First-principles data

HfMoP in P-62m; HSE; mean atomic volume: 15.5 Å³/atom
Al; SevenNet-0 (machine-learned potential); mean atomic volume: 16.5 Å³/atom [observed: volume 16.41 Å³/atom (diffraction)]
ordered Si0.5Ge0.25Sn0.25 in P3m1, -3% equibiaxial strain in (10-10); r²SCAN; mean atomic volume: 23.1 Å³/atom
C4CaY in Cmmm; N12; mean atomic volume: 14.0 Å³/atom
corundum-type O3V2, -1.2% equibiaxial strain in (10-10); r²SCAN; mean atomic volume: 9.9 Å³/atom [observed: unstrained O3V2 (R-3c): volume 9.86 Å³/atom (diffraction)]
ordered Ga0.75Al0.25P0.5Sb0.5 in Cmm2, +3% axial strain in the [001] direction; r2SCAN+rVV10; mean atomic volume: 24.5 Å³/atom
Ag2GaSScSe3 in P1; PET-OMat-S (machine-learned potential); mean atomic volume: 26.0 Å³/atom
CuGa3In2O6 in C2/m, +1.5% equibiaxial strain in (001); MACE-MPA-0 (machine-learned potential); mean atomic volume: 13.0 Å³/atom